Calculated properties

With r²SCAN, we obtain for CGe3Sn [Imm2] a density of states within about 0.2 eV of the Fermi level of 0.168 states/eV per atom.

With PET-OMAD-S (machine-learned potential), we obtain for BaNa2GeSSe3 [P1] a bulk modulus of 28 GPa.

Calculations on rhombohedral S [R-3] (at p = 8 GPa) with HSE06+D3 yield a computed smallest direct gap of 2.734 eV.

With rMS-RPBEl, we obtain for Ti2Ag3 [I4/mmm] (at 10 GPa) a net moment of 0.40 μB/atom.

Calculations on GaHg2Pt2 [Immm] with PBEsol yield a density of states within about 0.2 eV of the Fermi level of 0.350 states/eV per atom.

With HSE06+D3, we obtain for C4H8N2O2Se [P-1] (at p = 1.5 GPa) a computed smallest direct gap of 3.376 eV and a hole mass (harmonic mean over directions) of 2.984 m_e.

With r²SCAN, we obtain for AuCoPd2Sn2 [P3m1] an energy of formation of -0.13 eV/atom.

Calculations on Ni3AgCu2Al2 [R3m] (on the lattice of Ni3AgCu2Sn2) with HSE06 yield a computed band gap of 0.00 eV.

With r²SCAN, we obtain for F8SrY2 [P4/mmm] a bulk modulus of 73 GPa.

Calculations on GaIn5As3Sb3 [Pmm2] (+3.6% uniaxial strain along [100]) with N12 yield a volume of 30.8 Å³/atom.

With MACE-MPA-0 (machine-learned potential), we obtain for TaNbS5 [P4/nmm] (remark: doubtful: it relaxed to a cell whose proportions differ from the given one's by over 8%) a bulk modulus of 36 GPa.

Calculations on MgCu2-type Al2Ho with r²SCAN (remark: not the ground state) yield a density of states within about 0.2 eV of the Fermi level of 0.803 states/eV per atom, a spin polarisation near the Fermi level of -58.01 % and a largest spin moment on one atom of 3.982 μB. When Al2Ho (Fd-3m) is measured, the ordered moment is 8.6 μB (for Ho, polarized neutron diffraction).